According to DFT (r2SCAN), famatinite Cu3SbS4 [I-42m] (-0.8% [110] uniaxial strain) has a cell parameter a of 5.349 angstrom, a lattice constant c of 10.80 angstrom, a mass density of 4.737 g/cm³, a mean nearest-neighbour distance of 2.305 angstrom, a shortest S–neighbor distance in the first coordination shell of 2.285 angstrom and a longest S bond length in the first coordination shell of 2.439 angstrom. Experiment gives unstrained Cu3SbS4 (I-42m) a = 5.38 Å (298 K). Experiment gives unstrained Cu3SbS4 (famatinite, I-42m) a density of 4.52 g/cm³ (given as specific gravity). At the DFT (r2SCAN) level, RuAl2 [Fddd] (under biaxial strain of -1% in the (001) plane) shows a cell parameter a of 4.660 angstrom, a cell parameter along the b axis of 7.900 angstrom, a lattice constant c of 8.826 angstrom, a mass density of 6.340 g/cm³, a mean nearest-neighbour distance of 2.573 angstrom and a shortest Ru–neighbor distance in the first coordination shell of 2.573 angstrom. In experiments on RuAl2 (orthorhombic TiSi2 type, Fddd), a = 8.011, b = 4.716, c = 8.788 Å (ceramic, powder XRD, on the paper's own axes). In experiments on unstrained RuAl2 (Fddd), the density is 6.206 g/cm³ (X-ray). According to DFT (r2SCAN), HfZr2CoNi2Al3 [Amm2] (under biaxial strain of +2% in the (001) plane) has a cell parameter a of 3.582 angstrom, a cell parameter along the b axis of 11.99 angstrom, a lattice constant c of 6.691 angstrom, a mass density of 7.144 g/cm³, a mean nearest-neighbour distance of 2.561 angstrom and a shortest Al–neighbor distance in the first coordination shell of 2.447 angstrom. According to DFT (r2SCAN), Ce3Ni2B2N3 [I4/mmm] has a cell parameter a of 3.563 angstrom, a lattice constant c of 20.20 angstrom, a mass density of 7.788 g/cm³, a mean nearest-neighbour distance of 2.012 angstrom, a shortest N–neighbor distance in the first coordination shell of 1.468 angstrom and a longest N bond length in the first coordination shell of 2.571 angstrom. Experiment gives Ce3Ni2B2N3 (I4/mmm) a = 3.57, c = 20.25 Å (295 K, X-ray powder diffraction).